crystal	space group	observed	functional	formation enthalpy [eV/atom]
Ba2Pd6InSb	No. 166	-	r²SCAN	-0.6
Eu2Re6S11	R-3c	-	r²SCAN	-1.0
CaLaPdAu	No. 216	-	r²SCAN	-0.8
EuI2	No. 62	EuI2 (P21/c): formation enthalpy = -574.6 kJ/mol, or -1.985 eV/atom (298 K, Knudsen effusion)	r2SCAN+rVV10	-1.9
MgCoIn4	No. 51	-	r²SCAN	0.0
KCr2HfO8	C2/m	-	r2SCAN+U	-2.3
Sc3Ru	No. 71	-	r²SCAN	-0.4
URh2Zn20	No. 227	-	r²SCAN	-0.2
Na2MnCr2Se6	C2/m	-	r²SCAN	-1.0
Co2NiGa3	P-3m1	-	r²SCAN	-0.2
BaCu2Te2	No. 139	-	r2SCAN+rVV10	-0.8
Y2HfZn6	P6/mmm	-	r²SCAN	-0.4
BaO2	No. 14	BaO2 (I4/mmm): formation enthalpy = -629.7 kJ/mol (298 K)	r²SCAN	-2.0
Gd4GeI6	No. 15	-	r2SCAN+rVV10	-1.5
ordered ZrIn0.8Al0.2	No. 123	-	r²SCAN	-0.4
C13H14O7	No. 15	-	r2SCAN+rVV10	-0.5
LiAg2Br2Cl	No. 36	-	r2SCAN+rVV10	-0.9
MoPd14Cu	No. 123	-	r²SCAN	0.0
La6RuSb2	No. 189	-	r2SCAN+rVV10	-0.8
CaMnCoC2	I-4m2	-	r²SCAN	-0.1
LaYPd5Si2	No. 123	-	r²SCAN	-0.9
Nd2Rh3Ge5	Ibam	-	r²SCAN	-0.9
Ca5Bi6O8Br12	No. 71	-	r²SCAN	-1.8
K2U2HfS6	No. 12	-	r2SCAN+rVV10	-1.8